First-principles data

Q: What does LDA give for OsCl2F6 in R-3, No. 148?
A: The average volume per atom is 15 Å^3/atom.

Task: estimate the PBEsol result for MgPd4Zn2Ga intermetallic in Cmmm, No. 65 (at 4 GPa).
Answer: average volume per atom 14 Å^3/atom

Q: What does PBEsol give for the vanadium niobium carbide VNbC2 in P-6m2, No. 187 (at 5 GPa)?
A: The average volume per atom is 10 Å^3/atom.

Q: What does r2SCAN give for Sn6Ge7Pb3 in Pm, No. 6 (at 2 GPa)?
A: The average volume per atom is 30 Å^3/atom.

Measurements on C6H2Br2N2O (P212121) at ambient pressure find a volume of 13.87 Å³/atom (200 K, diffraction).
Task: estimate the PET-OMat-S+D3(BJ) (machine-learned potential) result for C6H2Br2N2O in P212121, No. 19 (at 1 GPa).
Answer: average volume per atom 13 Å^3/atom

When unstrained Ta2C (P-3m1) is measured, the volume is 13.77 Å³/atom (293 K, diffraction).
Task: estimate the PBEsol result for α-Ta2C in P-3m1 (+3% biaxial strain in the (11-20) plane).
Answer: average volume per atom 14 Å^3/atom

Q: What does r²SCAN+D3(BJ) give for TaW2SnS8 in P3m1?
A: The average volume per atom is 19 Å^3/atom.

Task: estimate the r2SCAN result for Na2AlH5 in P4/mmm (+3.6% biaxial strain in the (110) plane).
Answer: average volume per atom 12 Å^3/atom